Calculated properties

| Compound | Space group | Case | Functional | Result | experiment |
|---|---|---|---|---|---|
| hexagonal Ga1 N1 O2 Zn2 | P6_3mc | - | HSE06 | total magnetic moment per atom 0.00 Bohr magnetons per atom | - |
| tetragonal Be4 Cd1 Te5 | I-4 | temperature: 300, mass of: Cd, mass: 9.0 | Boltzmann equation in r²SCAN+rVV10, with Cd's mass set to 9 | orientation-averaged phonon thermal conductivity at room temperature from the Boltzmann transport equation using r²SCAN and a modified mass for one element 24.08 W/m·K; lattice thermal conductivity along the most conductive direction at room temperature (BTE, r2SCAN, atomic mass of one element changed) 24.10 W/m·K; minimum over directions of the lattice thermal conductivity κ_l at room temperature from r2SCAN Boltzmann transport with mass substitution on one element 24.03 W/m·K; ratio of κ_ph along the most conductive direction to that along the least conductive at room temperature with one element assigned a different mass (Boltzmann transport, r²SCAN meta-GGA) 1.00; isotopically pure average lattice thermal conductivity at room temperature (r2SCAN, BTE, one element's mass changed) 30.97 W/m·K; average phonon linewidth-to-frequency ratio at room temperature from the r2SCAN Boltzmann transport equation with the mass of one element modified 0.49 % | - |
| (211)-oriented FeB-type titanium monosilicide surface | Pnma | - | r²SCAN | vacuum work function 4.07 eV | - |
| orthorhombic Cu1 Sc2 Se1 | Cmcm | - | r²SCAN, harmonic | lowest optical phonon frequency ω_opt(Γ) in r2SCAN (< 0 if imaginary) 75 cm⁻¹; highest Γ-point phonon frequency without LO-TO splitting (r2SCAN) 255 cm⁻¹; lowest wavenumber of the cell-doubling phonons calculated with r2SCAN (negative if imaginary) 35 cm⁻¹; frequency of the leading phonon instability in r²SCAN (negative, 0 if no mode is unstable) 0 cm⁻¹; maximum phonon wavenumber at the r2SCAN level 256 cm⁻¹; centre of gravity of the r²SCAN vibrational density of states 163 cm⁻¹ | - |
| hexagonal Cu1 Ge1 Se7 Y3 | P6_3 | - | derived from AMSET without the carriers' screening of phonons (r²SCAN's bands fitted to HSE06's, with spin-orbit coupling), and from the phonons' Boltzmann equation (r²SCAN+rVV10) | maximum n-type thermoelectric figure of merit at 900 K (κ_L scaled from 300 K) 0.61 | - |
| monoclinic Cd1 Cu2 Se2 Sn1 Te2 | C2 | temperature: 300 | r²SCAN | four-phonon contribution to the total scattering rate of heat-carrying phonons at room temperature (BTE, r2SCAN) 15.7 %; Λ at κ_cum/κ_L = 0.5 (r2SCAN phonon BTE, 300 K) 119.8 nm | - |
| popovite (Cu5O2(AsO4)2) | - | temperature: 300, grain: 20, mass of: As, mass: 50.9 | Boltzmann equation in r²SCAN+U, with As's mass set to 50.9 | average frequency-normalised phonon broadening at room temperature from Boltzmann transport in r2SCAN+U with a modified mass for one element 3.95 %; fraction of κ_L due to wave-like tunneling at room temperature from the r2SCAN+U Boltzmann transport equation with one element's atomic mass altered 17.30 %; ratio of four-phonon to total scattering for heat-transporting modes at room temperature in an r2SCAN+U BTE calculation with the mass of one atomic species altered 21.8 %; phonon MFP at 50% κ_L accumulation at room temperature from the r2SCAN+U BTE with the atomic mass of one element modified 27.6 nm | - |
| rhombohedral In2 P1 Sb1 | R3m | - | r²SCAN | total magnetic moment per atom 0.00 Bohr magnetons per atom | - |
| Mg2HgZnS4 | Pmn21 | - | r²SCAN | formation energy -1.12 eV/atom | - |
| orthorhombic O3 Sr1 Zn2 | Immm | - | r²SCANh | theoretical smallest direct band-gap energy E_g,dir 3.44 eV; density 6.03 g/cc; E_hull (compound itself excluded from the hull) 32 meV/atom | - |
| L12 MgAg3 | - | - | r²SCAN | formation energy -0.13 eV/atom | - |
| A-site-ordered perovskite LaCu3Fe4O12 | - | - | r²SCAN | mean atomic volume 9.9 A^3/atom | volume 10.21 Å³/atom (100 K, diffraction) |